Computed values

| Formula | Space group | System | expt. | Theory | Remark | Result |
|---|---|---|---|---|---|---|
| InAlPSb | P3m1 | (11-20) surface, 6.4 Å film | - | PBE | - | E_vac − E_VBM 4.94 eV |
| La₂FeAlO₆ | R3̄, no. 148 | Si_Al center, 1 of 4 replaced | - | PBEsol+U | - | calculated energy separation between the highest filled and lowest empty states 0.000 eV |
| HfSn2S6 | C2/m | sheet, 1 layer | - | PBE+D3(BJ) | - | mean nearest-neighbour distance 2.563 Å; distance between the outermost atomic planes 2.974 Å; a-axis lattice constant 3.642 Å; cell parameter along the b axis 19.04 Å |
| Hf₂ZrC₃ | Immm, no. 71 | S_C center (site 2 of 2), 1 of 15 replaced | - | PBE | - | substitution energy E_sub -0.84 eV |
| SnSi₄C₃Ge₂ | Cm, no. 8 | Vac_C⁰ center (site 1 of 3), 30-atom host supercell | - | AM05 | - | density of states within about 0.4 eV of the Fermi energy 0.201 states/eV per atom |
| ordered Ge₀.₅Si₀.₅O₂(010) | Pc, no. 7 | 7.1 Å thick | - | PBEsol | - | E_vac − E_VBM 7.94 eV |
| PtSi | - | (010) film, about 7 Å thick, with Co for the outermost Pt | - | PBE | - | mean nearest-neighbour distance 2.249 Å; distance between the outermost atomic planes 4.743 Å; distance from a substituted site to the nearest host atom in the film 2.180 Å |
| ordered Ba₀.₅Sr₀.₅Te | P4/mmm, no. 123 | - | - | PBE | - | static k value 13.4 |
| ZrTi₂N₃ | Immm, no. 71 | - | - | LDA | - | density of states within about 0.4 eV of the Fermi energy 0.421 states/eV per atom |
| CdO (cadmium oxide) | Fm3̄m, no. 225 | - | Debye temperature = 255 K (NaCl structure, diffraction, neutral-atom scattering factors, X-ray Debye-Waller factors) | PBEsol | doubtful | vL (polycrystal) 5.108 km/s; transverse wave speed cT in a polycrystalline solid 2.534 km/s; Debye temperature from elastic wave velocities 359.9 K |
| Mg₂ZnCl₆ | C2/m, no. 12 | 2D slab, 1L nanosheet | - | LDA | - | ΔHf -1.75 eV per atom |
| ZrO₂ (zirconium dioxide) | P4₂/nmc, no. 137 | Nb_Zr center, 1 of 8 replaced | - | PBEsol | - | net spin magnetic moment per cell 1 μ_B |
| Li₃Zr₂Ir₃B | R3m, no. 160 | - | - | PBE | doubtful | density of states within about 0.4 eV of the Fermi energy 0.478 states/eV per atom |
| NaZnAs | P4/nmm, no. 129 | - | - | PBEsol | - | average volume per atom 19.9 Å³/atom |
| SnS₂ (tin disulfide) | Fd3̄m, no. 227 | (001) facet, 10.4 Å thick | SnS2 (2H polytype, hexagonal layered, P-3m1): ionisation energy = 6.44 eV (single crystal, (001) face, 300 K, XPS valence band and secondary electron cut-off) | PBE+D3 | - | E_vac − E_VBM 5.96 eV |
| wurtzite GaSb | P63mc | (10-10) surface, 3.7 Å film | - | LDA | doubtful: it includes the strain energy of another functional's geometry | E_surf 0.49 J/m^2 |